Compound, Space group, measured, Functional, Remark, Energy of formation [eV per atom]
GaIn₂AlO₆, R3, -, r2SCAN meta-GGA, -, -2.2
wurtzite SiGe, P63mc, -, DFT (PBEsol), -, 0.0
CaZrO3, R-3, "CaZrO3 (Pnma): formation enthalpy = -1776 kJ/mol (powder, 298.15 K, hydrofluoric acid solution calorimetry)", vdW-DF-cx, doubtful: it includes the strain energy of another functional's geometry, -3.5
BaCO₃, R32, BaCO3 (Pnma): formation enthalpy = -1216 kJ/mol (298 K), DFT (PBEsol), -, -2.3
Zn₂CdMgO₄, Amm2, -, WC, doubtful: it includes the strain energy of another functional's geometry, -1.7
Al₂CuCo₂, I4/mmm, -, DFT (PBE), doubtful: it includes the strain energy of another functional's geometry, -0.2
Ta2MoLi, Fm-3m, -, DFT (PBEsol), -, 0.2
ordered ZnSe₀.₅Te₀.₅, R3m, -, DFT (PBEsol), -, -0.5
Sn₂CO₂, I4̄m2, -, PBE+D3(BJ), -, -0.5
InLi₂Tm, Fm3̄m, -, r2SCAN+rVV10, -, -0.3
In₃AlAs₃Bi, Amm2, -, PW91, doubtful: it includes the strain energy of another functional's geometry, -0.2
WTiNbSi₆, P2, -, optB88-vdW, -, -0.3
Ga₅InAs₂Sb₄, P3m1, -, AM05, doubtful: it includes the strain energy of another functional's geometry, -0.2
TaCuRbN₂, P4̄m2, -, vdW-DF-cx, -, -0.5
ordered In₀.₅Al₁.₅O₃, Cm, -, DFT (PBEsol), -, -2.6
Cr₂MnO₄, Fd3̄m, -, DFT (PBE), doubtful: it includes the strain energy of another functional's geometry, -1.9
ZnCd₃S₃Se, Imm2, -, DFT (PBEsol), -, -0.7
ordered Hf₀.₅Zr₀.₅W₂, F4̄3m, -, r2SCAN meta-GGA, doubtful: it includes the strain energy of another functional's geometry, -0.2
NbWTaP₃, Cm, -, LAK, doubtful: it includes the strain energy of another functional's geometry, -0.8
TiAl₂BaO₆, R32, -, r2SCAN meta-GGA, -, -3.0
ordered Sn₀.₅Ge₀.₅O₂, P4̄2₁m, -, MACE-MPA-0 (machine-learned potential), -, -1.8
PbC, P63/mmc, -, r2SCAN meta-GGA, doubtful: it includes the strain energy of another functional's geometry, 1.9
KNbO3, Amm2, "formation enthalpy = -1336 kJ/mol (orthorhombic perovskite, powder, 298 K, oxide melt solution calorimetry with thermochemical cycle)", MACE-MPA-0 (machine-learned potential), -, -2.6
Co2Hg3Tl, Fd-3m, -, DFT (PBE), -, 0.4
Mn2Pd3Ni3, P-4m2, -, r2SCAN meta-GGA, doubtful: it includes the strain energy of another functional's geometry, -0.3
ScGaN2, R-3m, -, DFT (PBE), doubtful: it includes the strain energy of another functional's geometry, -0.9
ZrLu₂N₂S₂, P6̄m2, -, PET-OMAD-S (machine-learned potential), -, -1.5
ordered VS₀.₅Se₁.₅, P3m1, -, PBE+D3(BJ), -, -0.8
TiHfCN, I-4m2, -, rev-vdW-DF2, doubtful: it includes the strain energy of another functional's geometry, -1.5
La3VIn4, Cmcm, -, DFT (PBE), -, -0.3
Ge₄S₂SeTe, Pm, -, DFT-LDA, -, -0.2
MoTiS₄, Cm, -, r2SCAN+D3(BJ), -, -1.2